Calculated properties

compound	space group	system	method	remark	formation energy per atom [eV/atom]	expt.
ScYSe2O6F2	Pm, #6	-	hybrid DFT (HSE06)	-	-2.46	-
Ni5Pt6Mn	P2/m, #10	-	DFT-PBEsol	-	-0.14	-
La4MgCaSe5S	Pm, #6	-	MS-PBEl	-	-1.87	-
FeZr3Hf3Se2	P31m, #157	-	DFT-PBEsol	-	-0.70	-
YbSn3	Pm-3m	-	DFT (r2SCAN)	-	-0.45	formation enthalpy = -45.86 kcal/mol (AuCu3 type, 298 K, DTA)
AlAu3Pd4	I4/mmm, #139	-	r2SCAN+D3(BJ)	doubtful: it includes the strain energy of another functional's geometry	-0.38	-
CuBi3SiSe7	P6_3, #173	-	DFT-PBEsol	-	-0.33	-
PtTi2Si2	P4/mbm, #127	-	r2SCAN+SOC	doubtful: it includes the strain energy of another functional's geometry	-0.94	-
Mo2Se3Te	P-1, #2	-	r2SCAN+D3(BJ)	-	-0.56	-
Zr3NaO6	Cm, #8	-	GAM	doubtful: it includes the strain energy of another functional's geometry	-2.57	-
ZnAuMg2Ba	I4mm, #107	-	optB88-vdW	doubtful: it includes the strain energy of another functional's geometry	-0.46	-
Ag2HgSnS2Se2	Fmm2	-	DFT-PBEsol	-	-0.22	-
Ti3Rh	Cmcm	-	DFT (r2SCAN)	-	-0.47	-
Ga4Rh5Ti	P4/mmm, #123	-	r2SCAN+D3(BJ)-ATM	-	-0.78	-
Sn3Cu2Ag2Pd5	Imm2, #44	-	hybrid DFT (HSE06)	doubtful: it includes the strain energy of another functional's geometry	-0.41	-
Cu3AgCo2	P3m1, #156	-	DFT-PBEsol	-	0.15	-
Sb4AsPTeS3	Cm, #8	-	rev-vdW-DF2	-	-0.19	-
ferroelectric LiNbO3	R3c	-	DFT (r2SCAN)	-	-2.86	formation enthalpy = -1342 kJ/mol (rhombohedral, powder, 298 K, oxide melt solution calorimetry with thermochemical cycle)
V2ZrTe6	C2/m, #12	-	rVV10	-	-0.42	-
calcium zirconate	R3c, #161	-	hybrid DFT (HSE06)	doubtful: it includes the strain energy of another functional's geometry	-3.47	CaZrO3 (Pnma): formation enthalpy = -1767 kJ/mol, or -3.662 eV/atom (298 K, Kubaschewski's thermochemical tables)
CuFeZr3	C2/m, #12	-	DFT (r2SCAN)	-	0.00	-
Bi3SbS2Se2Te2	Cm	-	r2SCAN+rVV10	doubtful: it includes the strain energy of another functional's geometry	-0.37	-
Ga2Ti2Y2B	C2/m, #12	-	hybrid DFT (HSE06)	-	-0.40	-
Ga2InBP4	Pm, #6	-	DFT-PBEsol	-	-0.19	-
GaPdMg	Pnma, #62	-	DFT (r2SCAN)	-	-0.60	-
TaPtSi	Pnma	-	DFT-PBEsol	-	-0.77	-
Pt2V3Nb3	R32, #155	-	DFT-PBEsol	-	-0.40	-
MoTaSe4	Pmma, #51	freestanding sheet, 1 ML	vdW-DF2	doubtful: it includes the strain energy of another functional's geometry	-0.45	-
NaFeF3	Pnma	-	hybrid DFT (HSE06)	-	-2.70	-
ZrVN2	P3m1	-	hybrid DFT (HSE06)	-	-1.37	-
Ga2Ir4Ca4SiGe	I4mm, #107	-	MACE-MPA-0 (machine-learned potential)	-	-0.67	-
BiMnCuSe3	P2_1/m, #11	-	MACE-MPA-0 (machine-learned potential)	not the ground state	-0.29	-